Simulation summary

| Compound | Space group | System | experiment | Method | Remark | Result |
|---|---|---|---|---|---|---|
| tetragonal Be4CdTe5 | I-4m2, No. 119 | - | - | DFT (PBEsol) | - | lowest optical phonon at the zone centre (negative if imaginary) 38.64 cm⁻¹; onset of strong absorption (10 per μm) 2.715 eV; reflectance at 589 nm 28.22 %; refractive index at 589 nm 3.266; extinction coefficient at 589 nm 0.015; refractive index at 193 nm 1.214 |
| hexagonal YAgPb | P6_3/mmc, No. 194 | - | - | DFT (PBEsol) | - | lowest optical phonon at the zone centre (negative if imaginary) -86.85 cm⁻¹ |
| cubic SrWF6 | Fm-3m, No. 225 | - | - | DFT (PBEsol) | - | lowest optical phonon at the zone centre (negative if imaginary) 36.18 cm⁻¹ |
| rhombohedral CuGeO3 | R3c, No. 161 | - | - | MACE-MPA-0 (machine-learned potential) | - | lowest optical phonon at the zone centre (negative if imaginary) 108.0 cm⁻¹ |
| BaCdO2 | P4/mmm | - | - | DFT (PBEsol) | - | lowest optical phonon at the zone centre (negative if imaginary) -189.4 cm⁻¹ |
| tetragonal Ti6C2O | P4_2/mnm, No. 136 | - | - | DFT (PBEsol) | - | lowest optical phonon at the zone centre (negative if imaginary) 88.40 cm⁻¹ |
| trigonal InAl5SbAs5 | P3m1, No. 156 | - | - | SevenNet-0 (machine-learned potential) | - | lowest optical phonon at the zone centre (negative if imaginary) 30.84 cm⁻¹ |
| rhombohedral CaMgPH | R-3m, No. 166 | - | - | MACE-MPA-0+D3(BJ) (machine-learned potential) | - | lowest optical phonon at the zone centre (negative if imaginary) 126.9 cm⁻¹ |
| monoclinic Zr2Au4Cd3 | C2/m, No. 12 | - | - | PET-MAD-S 1.6 (machine-learned potential) | - | lowest optical phonon at the zone centre (negative if imaginary) 35.06 cm⁻¹ |
| rhombohedral HgCdSTe | R3m, No. 160 | biaxially strained by -2% in the (0001) plane | - | Stillinger-Weber (force field) | - | lowest optical phonon at the zone centre (negative if imaginary) 55.81 cm⁻¹ |
| Zr2Cd3Ga | Fmmm | - | - | MACE-MPA-0 (machine-learned potential) | - | lowest optical phonon at the zone centre (negative if imaginary) -28.92 cm⁻¹ |
| Ti5VC2 | Pm | - | - | PET-OMat-S (machine-learned potential) | - | lowest optical phonon at the zone centre (negative if imaginary) 72.95 cm⁻¹ |
| orthorhombic ordered Ga0.5In0.5Bi | Ama2, No. 40 | - | - | PET-OMAD-S (machine-learned potential) | - | lowest optical phonon at the zone centre (negative if imaginary) 15.62 cm⁻¹ |
| trigonal BaRhO6I | P312, No. 149 | - | - | DFT (PBEsol) | - | lowest optical phonon at the zone centre (negative if imaginary) 93.63 cm⁻¹; mean electronic relative permittivity 5.641; long-wavelength refractive index (mean over directions) 2.375 |
| rhombohedral Sc2SbS | R-3m, No. 166 | - | - | HSE06 hybrid DFT | - | lowest optical phonon at the zone centre (negative if imaginary) 171.1 cm⁻¹ |
| cubic Pb2SnTiO6 | Fm-3m, No. 225 | - | - | MACE-MPA-0+D3(BJ) (machine-learned potential) | - | lowest optical phonon at the zone centre (negative if imaginary) -147.3 cm⁻¹ |
| cubic RuFeCoGa | F-43m, No. 216 | - | - | MACE-MPA-0 (machine-learned potential) | - | lowest optical phonon at the zone centre (negative if imaginary) 189.7 cm⁻¹ |
| tetragonal Pt2CoNi9 | P4/mmm, No. 123 | - | - | MACE-MPA-0 (machine-learned potential) | - | lowest optical phonon at the zone centre (negative if imaginary) 83.62 cm⁻¹ |
| rhombohedral Pt2Pb5 | R-3m, No. 166 | - | - | DFT (PBEsol) | - | lowest optical phonon at the zone centre (negative if imaginary) 35.39 cm⁻¹ |
| Ru | - | - | - | GFN1-xTB (tight binding) | - | lowest optical phonon at the zone centre (negative if imaginary) 157.4 cm⁻¹ |
| tetragonal LaMnSb2 | P4/nmm, No. 129 | - | - | PET-OMat-S (machine-learned potential) | - | lowest optical phonon at the zone centre (negative if imaginary) 57.07 cm⁻¹ |
| orthorhombic LuFeSi | Cmcm, No. 63 | - | - | r2SCAN meta-GGA | doubtful: it relaxed to a cell whose proportions differ from the given one's by over 8% | lowest optical phonon at the zone centre (negative if imaginary) 102.1 cm⁻¹ |
| C20H10N4S2 | P-1 | - | - | r²SCAN+D3(BJ) | - | lowest optical phonon at the zone centre (negative if imaginary) 26.39 cm⁻¹ |
| K2NiF4-type Sr2TiO4 | - | under uniaxial strain of +4.5% in the [110] direction | unstrained Sr2TiO4 (I4/mmm): electronic permittivity = 4.5 (powder, infrared reflectivity fit) | DFT (PBEsol) | - | lowest optical phonon at the zone centre (negative if imaginary) -68.62 cm⁻¹; mean electronic relative permittivity 5.041; long-wavelength refractive index (mean over directions) 2.245 |
| tetragonal Ti5Fe4Au | P4/mmm, No. 123 | - | - | SevenNet-0 (machine-learned potential) | - | lowest optical phonon at the zone centre (negative if imaginary) 33.96 cm⁻¹ |
| hexagonal KSrSb | P6_3/mmc, No. 194 | - | - | DFT-LDA | - | lowest optical phonon at the zone centre (negative if imaginary) 72.90 cm⁻¹ |
| trigonal CsNa2Cl3 | P-3m1, No. 164 | - | - | DFT-LDA | - | lowest optical phonon at the zone centre (negative if imaginary) 67.70 cm⁻¹ |
| tetragonal TiFe2Al | P4/mmm, No. 123 | biaxially strained by -1.5% in the (100) plane | - | r2SCAN meta-GGA | doubtful: the run may have ended in a false, metastable or unconverged electronic or spin state | lowest optical phonon at the zone centre (negative if imaginary) -436.4 cm⁻¹ |
| tetragonal Y2Ga2Ge2N | I4/mmm, No. 139 | - | - | PET-OMAD-S (machine-learned potential) | - | lowest optical phonon at the zone centre (negative if imaginary) 70.66 cm⁻¹ |
| YIn2Ga2P5 | Immm | - | - | MACE-MPA-0 (machine-learned potential) | - | lowest optical phonon at the zone centre (negative if imaginary) -129.0 cm⁻¹ |
| MgIn2GeN4 | Pmm2 | - | - | PET-OMAD-S (machine-learned potential) | - | lowest optical phonon at the zone centre (negative if imaginary) -328.0 cm⁻¹ |
| Ag2TeBr6 | R-3 | - | - | rev-vdW-DF2 | - | lowest optical phonon at the zone centre (negative if imaginary) 21.47 cm⁻¹ |